DFT results

orthorhombic Pb₂FeSbO₆ in No. 38 by r²SCAN+U -> volume 13.0 Å3/atom
cubic ReMn₃ in No. 223 by DFT-PBE -> volume 12.5 Å3/atom
trigonal CoS in No. 164 by r²SCAN+rVV10 -> volume 16.6 Å3/atom; vs experimental value: CoS (P63/mmc): volume 12.66 Å³/atom (diffraction)
cubic CsH in No. 221 by r²SCAN+rVV10 -> volume 26.6 Å3/atom; vs experimental value: CsH (Fm-3m): volume 32.40 Å³/atom (diffraction)
orthorhombic SrV₂O₆ in No. 64 by r²SCAN+rVV10 -> volume 15.6 Å3/atom; vs experimental value: SrV2O6 (Pnma): volume 12.49 Å³/atom (diffraction)
tetragonal Sr₂CrMoO₆ in No. 87 by r²SCAN+U+rVV10 -> volume 12.0 Å3/atom
orthorhombic LaLuS₃ in No. 62 by DFT (r2SCAN) -> volume 24.4 Å3/atom
tetragonal Be₆As₃P in No. 137 by DFT (r2SCAN) -> volume 14.4 Å3/atom
tetragonal CsTl₂F₇ in No. 139 by DFT (r2SCAN) -> volume 15.8 Å3/atom
Zn(OCN)2 in C2/m by r²SCAN+rVV10 -> volume 12.2 Å3/atom
monoclinic NiMn₂Cl₆ in No. 12 by DFT-PBE -> volume 21.9 Å3/atom
Lu10MgMn12C18 in I-43m by DFT (r2SCAN) -> volume 12.2 Å3/atom
monoclinic Ta₅Os₄ in No. 12 by DFT-PBE -> volume 16.5 Å3/atom
monoclinic Na₄VO₄F in No. 4 by DFT (r2SCAN) -> volume 14.9 Å3/atom
monoclinic BaB₂S₄ in No. 9 by DFT-PBE -> volume 22.2 Å3/atom; vs experimental value: volume 20.99 Å³/atom (diffraction)
BaZn2Si2 in I4/mmm by r²SCAN+rVV10 -> volume 20.1 Å3/atom
monoclinic NbReO₆ in No. 11 by r²SCAN+rVV10 -> volume 13.3 Å3/atom
orthorhombic Li₂SnSe₃ in No. 44 by r²SCAN+rVV10 -> volume 25.1 Å3/atom; vs experimental value: Li2SnSe3 (Cc): volume 25.08 Å³/atom (173 K, diffraction)
monoclinic BiCd₄O(BO₃)₃ in No. 8 by DFT (r2SCAN) -> volume 12.2 Å3/atom; vs experimental value: volume 12.21 Å³/atom (293 K, diffraction)
rhombohedral MgAu₄Sn₅ in No. 160 by DFT (r2SCAN) -> volume 23.5 Å3/atom
triclinic CuCr₂O₄(SO₄)₂ in No. 2 by DFT (r2SCAN) -> volume 12.8 Å3/atom
monoclinic Li₂SnSiS₄ in No. 8 by r²SCAN+rVV10 -> volume 20.5 Å3/atom
triclinic Li₂FePdO₄ in No. 2 by DFT (r2SCAN) -> volume 9.5 Å3/atom
trigonal ZnMoO₄ in No. 152 by r²SCAN+D4 -> volume 17.3 Å3/atom; vs experimental value: ZnMoO4 (P-1): volume 14.27 Å³/atom (diffraction)